DFT results

Dy3BeCrS7 (P63) by DFT (r2SCAN) → B/G ratio 1.45, compressional wave velocity 4.71 km/s, transverse elastic wave velocity vt 2.82 km/s, Debye velocity 3.12 km/s, characteristic Debye temperature Θ 343 K, minimum phonon thermal conductivity 0.79 W/(m·K)
monoclinic Pt2Si4Sr3 (C2/m) by DFT (r2SCAN) (remark: metallic, and in good metals electrons carry most of the heat) → B/G ratio 1.77, compressional wave velocity 4.75 km/s, transverse elastic wave velocity vt 2.70 km/s, Debye velocity 3.00 km/s, characteristic Debye temperature Θ 313 K, minimum phonon thermal conductivity 0.69 W/(m·K)
LaPN2 (C2/c) by DFT (r2SCAN) → B/G ratio 2.82, compressional wave velocity 5.13 km/s, transverse elastic wave velocity vt 2.52 km/s, Debye velocity 2.83 km/s, characteristic Debye temperature Θ 324 K, minimum phonon thermal conductivity 0.84 W/(m·K)
hexagonal As2NiTm2 (P6_3/mmc) by DFT (r2SCAN) (remark: metallic, and in good metals electrons carry most of the heat) → B/G ratio 1.93, compressional wave velocity 4.43 km/s, transverse elastic wave velocity vt 2.45 km/s, Debye velocity 2.73 km/s, characteristic Debye temperature Θ 301 K, minimum phonon thermal conductivity 0.71 W/(m·K)
BaTb2O4 (Pnma) by DFT (r2SCAN) → B/G ratio 1.99, compressional wave velocity 5.16 km/s, transverse elastic wave velocity vt 2.83 km/s, Debye velocity 3.15 km/s, characteristic Debye temperature Θ 374 K, minimum phonon thermal conductivity 0.96 W/(m·K)
trigonal Ga2H2Sr (P-3m1) by DFT (r2SCAN) (remark: metallic, and in good metals electrons carry most of the heat) → B/G ratio 1.08, compressional wave velocity 4.82 km/s, transverse elastic wave velocity vt 3.10 km/s, Debye velocity 3.40 km/s, characteristic Debye temperature Θ 405 K, minimum phonon thermal conductivity 0.98 W/(m·K)
tetragonal AuIn5Sr (P4/mmm) by DFT (r2SCAN) (remark: metallic, and in good metals electrons carry most of the heat) → B/G ratio 2.75, compressional wave velocity 3.04 km/s, transverse elastic wave velocity vt 1.51 km/s, Debye velocity 1.69 km/s, characteristic Debye temperature Θ 170 K, minimum phonon thermal conductivity 0.38 W/(m·K)
trigonal Al2C2CrV3 (P3m1) by DFT (r2SCAN) (remark: metallic, and in good metals electrons carry most of the heat) → B/G ratio 1.26, compressional wave velocity 8.38 km/s, transverse elastic wave velocity vt 5.21 km/s, Debye velocity 5.74 km/s, characteristic Debye temperature Θ 752 K, minimum phonon thermal conductivity 2.0 W/(m·K)
tetragonal Nb6NiV (I4/mmm) by DFT (r2SCAN) (remark: metallic, and in good metals electrons carry most of the heat) → B/G ratio 3.92, compressional wave velocity 5.27 km/s, transverse elastic wave velocity vt 2.30 km/s, Debye velocity 2.60 km/s, characteristic Debye temperature Θ 303 K, minimum phonon thermal conductivity 0.84 W/(m·K)
trigonal BaGeIrO6 (P312) by DFT (r2SCAN) → B/G ratio 2.45, compressional wave velocity 5.10 km/s, transverse elastic wave velocity vt 2.62 km/s, Debye velocity 2.94 km/s, characteristic Debye temperature Θ 358 K, minimum phonon thermal conductivity 0.96 W/(m·K)
tetragonal Nb4TaW4 (I4/mmm) by DFT (r2SCAN) (remark: metallic, and in good metals electrons carry most of the heat) → B/G ratio 3.28, compressional wave velocity 4.83 km/s, transverse elastic wave velocity vt 2.25 km/s, Debye velocity 2.53 km/s, characteristic Debye temperature Θ 294 K, minimum phonon thermal conductivity 0.79 W/(m·K)
monoclinic Co(NO3)2·2H2O (P2_1/c) by r²SCAN+U+rVV10 → B/G ratio 1.64, compressional wave velocity 4.49 km/s, transverse elastic wave velocity vt 2.60 km/s, Debye velocity 2.89 km/s, characteristic Debye temperature Θ 409 K, minimum phonon thermal conductivity 1.2 W/(m·K)
Pt3Zn8 (C2/m) by DFT (r2SCAN) (remark: metallic, and in good metals electrons carry most of the heat) → B/G ratio 2.97, compressional wave velocity 4.30 km/s, transverse elastic wave velocity vt 2.07 km/s, Debye velocity 2.33 km/s, characteristic Debye temperature Θ 288 K, minimum phonon thermal conductivity 0.81 W/(m·K)
tetragonal Al5Pd2Zr (I4/mmm) by DFT (r2SCAN) (remark: metallic, and in good metals electrons carry most of the heat) → B/G ratio 1.55, compressional wave velocity 6.46 km/s, transverse elastic wave velocity vt 3.80 km/s, Debye velocity 4.21 km/s, characteristic Debye temperature Θ 500 K, minimum phonon thermal conductivity 1.2 W/(m·K)
Mg2Zn2Ga3 (C2/m) by DFT (r2SCAN) (remark: metallic, and in good metals electrons carry most of the heat) → B/G ratio 3.44, compressional wave velocity 4.06 km/s, transverse elastic wave velocity vt 1.86 km/s, Debye velocity 2.10 km/s, characteristic Debye temperature Θ 239 K, minimum phonon thermal conductivity 0.63 W/(m·K)
SrCa5 (Pmmn) by DFT (r2SCAN) (remark: metallic, and in good metals electrons carry most of the heat) → B/G ratio 1.95, compressional wave velocity 3.99 km/s, transverse elastic wave velocity vt 2.20 km/s, Debye velocity 2.45 km/s, characteristic Debye temperature Θ 205 K, minimum phonon thermal conductivity 0.37 W/(m·K)
CaPd2Au (R-3m) by DFT (r2SCAN) (remark: metallic, and in good metals electrons carry most of the heat) → B/G ratio 2.87, compressional wave velocity 4.09 km/s, transverse elastic wave velocity vt 2.00 km/s, Debye velocity 2.24 km/s, characteristic Debye temperature Θ 250 K, minimum phonon thermal conductivity 0.63 W/(m·K)
tetragonal Ir3La2RhSi4 (P-4m2) by DFT (r2SCAN) (remark: metallic, and in good metals electrons carry most of the heat) → B/G ratio 1.46, compressional wave velocity 5.32 km/s, transverse elastic wave velocity vt 3.19 km/s, Debye velocity 3.52 km/s, characteristic Debye temperature Θ 403 K, minimum phonon thermal conductivity 0.96 W/(m·K)
orthorhombic BaDy2NiO5 (Immm) by r²SCAN+U → B/G ratio 1.91, compressional wave velocity 5.56 km/s, transverse elastic wave velocity vt 3.09 km/s, Debye velocity 3.44 km/s, characteristic Debye temperature Θ 428 K, minimum phonon thermal conductivity 1.1 W/(m·K)
Y3Pt2AuIn3 (P-62m) by DFT (r2SCAN) (remark: metallic, and in good metals electrons carry most of the heat) → B/G ratio 2.32, compressional wave velocity 4.04 km/s, transverse elastic wave velocity vt 2.11 km/s, Debye velocity 2.36 km/s, characteristic Debye temperature Θ 251 K, minimum phonon thermal conductivity 0.59 W/(m·K)
double perovskite IrO6Sr2Y (Fm-3m) by DFT (r2SCAN) → B/G ratio 2.54, compressional wave velocity 6.00 km/s, transverse elastic wave velocity vt 3.05 km/s, Debye velocity 3.42 km/s, characteristic Debye temperature Θ 422 K, minimum phonon thermal conductivity 1.2 W/(m·K) [experiment: IrO6Sr2Y (P21/c): Debye temperature 426 K (from the heat capacity, on single crystals)]
tetragonal In3MoPt12 (P4/mmm) by DFT (r2SCAN) (remark: metallic, and in good metals electrons carry most of the heat) → B/G ratio 2.96, compressional wave velocity 4.29 km/s, transverse elastic wave velocity vt 2.07 km/s, Debye velocity 2.33 km/s, characteristic Debye temperature Θ 275 K, minimum phonon thermal conductivity 0.74 W/(m·K)
triclinic C10H8ClN3O2 (P-1) by r²SCAN+rVV10 → B/G ratio 2.25, compressional wave velocity 3.36 km/s, transverse elastic wave velocity vt 1.78 km/s, Debye velocity 1.99 km/s, characteristic Debye temperature Θ 269 K, minimum phonon thermal conductivity 0.80 W/(m·K)
tetragonal LaRu2Ta2 (I4/mmm) by DFT (r2SCAN) (remark: metallic, and in good metals electrons carry most of the heat) → B/G ratio 4.16, compressional wave velocity 4.12 km/s, transverse elastic wave velocity vt 1.76 km/s, Debye velocity 1.99 km/s, characteristic Debye temperature Θ 215 K, minimum phonon thermal conductivity 0.56 W/(m·K)
tetragonal Cr2FeV3 (P4/mmm) by DFT (r2SCAN) (remark: metallic, and in good metals electrons carry most of the heat) → B/G ratio 1.54, compressional wave velocity 6.03 km/s, transverse elastic wave velocity vt 3.56 km/s, Debye velocity 3.94 km/s, characteristic Debye temperature Θ 503 K, minimum phonon thermal conductivity 1.3 W/(m·K)
tetragonal Ba3InZn2 (P4/mmm) by DFT (r2SCAN) (remark: metallic, and in good metals electrons carry most of the heat) → B/G ratio 1.50, compressional wave velocity 2.93 km/s, transverse elastic wave velocity vt 1.74 km/s, Debye velocity 1.93 km/s, characteristic Debye temperature Θ 175 K, minimum phonon thermal conductivity 0.33 W/(m·K)
LaIrAuGe2 (P4/nmm) by DFT (r2SCAN) (remark: metallic, and in good metals electrons carry most of the heat) → B/G ratio 3.17, compressional wave velocity 4.05 km/s, transverse elastic wave velocity vt 1.91 km/s, Debye velocity 2.15 km/s, characteristic Debye temperature Θ 236 K, minimum phonon thermal conductivity 0.60 W/(m·K)
orthorhombic C2H5Cl3O (Pca2_1) by r²SCAN+rVV10 → B/G ratio 2.34, compressional wave velocity 2.86 km/s, transverse elastic wave velocity vt 1.49 km/s, Debye velocity 1.67 km/s, characteristic Debye temperature Θ 208 K, minimum phonon thermal conductivity 0.57 W/(m·K)
NZP (sodium zirconium phosphate) by DFT (r2SCAN) → B/G ratio 1.89, compressional wave velocity 7.12 km/s, transverse elastic wave velocity vt 3.97 km/s, Debye velocity 4.42 km/s, characteristic Debye temperature Θ 542 K, minimum phonon thermal conductivity 1.4 W/(m·K)
hexagonal Au2Ga2MgZr (P-6m2) by DFT (r2SCAN) (remark: metallic, and in good metals electrons carry most of the heat) → B/G ratio 2.63, compressional wave velocity 4.01 km/s, transverse elastic wave velocity vt 2.01 km/s, Debye velocity 2.26 km/s, characteristic Debye temperature Θ 256 K, minimum phonon thermal conductivity 0.65 W/(m·K)
C9H12BIO5 (P-1) by r²SCAN+rVV10 → B/G ratio 2.33, compressional wave velocity 3.42 km/s, transverse elastic wave velocity vt 1.79 km/s, Debye velocity 2.00 km/s, characteristic Debye temperature Θ 278 K, minimum phonon thermal conductivity 0.85 W/(m·K)
tetragonal Au4Pd5V (P4/mmm) by DFT (r2SCAN) (remark: metallic, and in good metals electrons carry most of the heat) → B/G ratio 3.58, compressional wave velocity 4.01 km/s, transverse elastic wave velocity vt 1.81 km/s, Debye velocity 2.04 km/s, characteristic Debye temperature Θ 242 K, minimum phonon thermal conductivity 0.67 W/(m·K)